GeSe₂ [P6₂22]
functional: r2SCAN+rVV10
cell volume per atom: 34.1 Å³ per atom

anatase TiO₂ [I4₁/amd], biaxially strained by -0.8% in the (100) plane
functional: CHGNet 0.3.0 (machine-learned potential)
cell volume per atom: 11.6 Å³ per atom
experiment: unstrained TiO2 (I41/amd): volume = 11.36 Å³/atom (diffraction)

Mo₃NbSe₈ [Pmm2], -1.5% axial strain in the [001] direction
functional: r2SCAN+D3(BJ)
cell volume per atom: 20.6 Å³ per atom

Si5C4Sn [R3m], at 15 GPa
functional: GFN1-xTB (tight binding)
cell volume per atom: 12.0 Å³ per atom

ordered NiGe₀.₅Si₀.₅ [P2₁], biaxially strained by +1% in the (001) plane
functional: PBEsol
cell volume per atom: 12.0 Å³ per atom

SiIn [I-4m2]
functional: PW91
cell volume per atom: 21.6 Å³ per atom

hexagonal La₂O₃
functional: r2SCAN+D4
cell volume per atom: 16.2 Å³ per atom
experiment: La2O3 (Ia-3): volume = 18.62 Å³/atom (diffraction)

Sn₃N₄ [I-43d], under an applied pressure of 15 GPa
functional: rSCAN
cell volume per atom: 12.5 Å³ per atom

Lu2Bi2AsCl [P3m1], at 4 GPa
functional: PBE+D3(BJ)
cell volume per atom: 25.1 Å³ per atom

ordered AlP₀.₅As₀.₅ [R3m], biaxially strained by +1% in the (0001) plane
functional: GFN1-xTB (tight binding)
cell volume per atom: 21.8 Å³ per atom

GaCl2 [Pnna], +1.5% biaxial strain in the (001) plane
functional: PBEsol
cell volume per atom: 27.1 Å³ per atom
experiment: unstrained GaCl2 (Pnna): volume = 27.92 Å³/atom (diffraction)

FeMnSr₂O₆ [P4/mmm], biaxially strained by -0.8% in the (100) plane
functional: MACE-MPA-0 (machine-learned potential)
cell volume per atom: 11.8 Å³ per atom

AlAgMn₂ [P4/mmm], spin-paired calculation
functional: PBEsol
cell volume per atom: 12.8 Å³ per atom

WSSe [R3m], under an applied pressure of 1 GPa
functional: PET-MAD-S 1.6+D3(BJ) (machine-learned potential)
cell volume per atom: 18.7 Å³ per atom

Bi₂MnTe₄ [R-3m]
functional: LDA
cell volume per atom: 30.1 Å³ per atom
experiment: volume = 31.69 Å³/atom (diffraction)

ordered Si₀.₅Ge₀.₅ [Pm]
functional: LDA
cell volume per atom: 20.6 Å³ per atom

ordered Ga₀.₂₅Al₀.₇₅N [Pmc2₁], Pmc21 atomic arrangement with 42% mixed pairs
functional: MACE-MPA-0 (machine-learned potential)
cell volume per atom: 10.9 Å³ per atom

zinc-blende ZnTe, biaxially strained by -0.8% in the (001) plane
functional: PBE+D3(BJ)
cell volume per atom: 28.0 Å³ per atom
experiment: unstrained ZnTe (F-43m): volume = 28.22 Å³/atom (diffraction)

WC-type NbN [P-6m2], +0.75% biaxial strain in the (0001) plane
functional: rev-vdW-DF2
cell volume per atom: 11.0 Å³ per atom
experiment: unstrained NbN (P-6m2): volume = 10.44 Å³/atom (diffraction)

ordered PbZr₀.₅Ti₀.₅O₃ [P4mm], +1.6% axial strain in the [100] direction
functional: PBEsol
cell volume per atom: 13.6 Å³ per atom

CaSrGe2O6 [P4/mmm]
functional: PBE
cell volume per atom: 11.1 Å³ per atom

Al₁₂Hf₃Sc [P4mm], -3% axial strain in the [001] direction
functional: SevenNet-l3i5 (machine-learned potential)
cell volume per atom: 17.1 Å³ per atom

TiZr₂S₆ [C2/m]
functional: rev-vdW-DF2
cell volume per atom: 21.2 Å³ per atom

Li₃BIn [Pm-3m]
functional: PBE
cell volume per atom: 16.2 Å³ per atom